HSE12s gives orthorhombic RbBaBr$_3$ (space group Pmmn) a calculated smallest direct gap of 5.340 eV.

r2SCAN+D3(BJ) gives a sheet of NbTeSeI2 (space group C2/m) (2 layers) a calculated smallest direct gap of 1.116 eV.

r2SCAN gives orthorhombic Ca$_2$SnS$_4$ (space group Pbam) a calculated smallest direct gap of 1.205 eV.

HSE06 predicts that the orthorhombic CsTlCu$_2$Cl$_4$(010) surface (space group I222) (4.0 Å film) has a calculated smallest direct gap of 4.727 eV.

HSE06 gives the orthorhombic Cs$_2$HgClBr$_3$(100) surface (space group Immm) (5.4 Å film) a calculated smallest direct gap of 3.606 eV.

HSE06 predicts that the monoclinic In$_2$HfCl$_2$Br$_4$(110) surface (space group C2/m) (11.7 Å film) has a calculated smallest direct gap of 3.661 eV.

HSE06 predicts that monoclinic Ti$_2$GeO$_6$ (space group C2/c) has a calculated smallest direct gap of 5.572 eV.

In the lab, ScVO4 (I41/amd) shows an optical gap of 3.49 eV (77 K, lowest band of the luminescence excitation spectrum). HSE06 gives ScVO4 (space group P2/c) a calculated smallest direct gap of 3.652 eV.

HSE06 gives the (11-20) surface of RbK5P2 (space group P3m1) (8.5 Å film) a calculated smallest direct gap of 0.250 eV.

LDA predicts that the trigonal MgAgCl$_3$(10$\bar{1}$0) surface (space group P$\bar{3}$1m) (22.7 Å film) has a calculated smallest direct gap of 3.018 eV.

HSE06 gives orthorhombic Cs$_3$VO$_2$S$_2$ (space group Imm2) a calculated smallest direct gap of 3.443 eV.

HSEsol+SOC predicts that the monoclinic CaTi$_2$WO$_8$(010) surface (space group C2/m) (9.6 Å film) has a calculated smallest direct gap of 3.400 eV.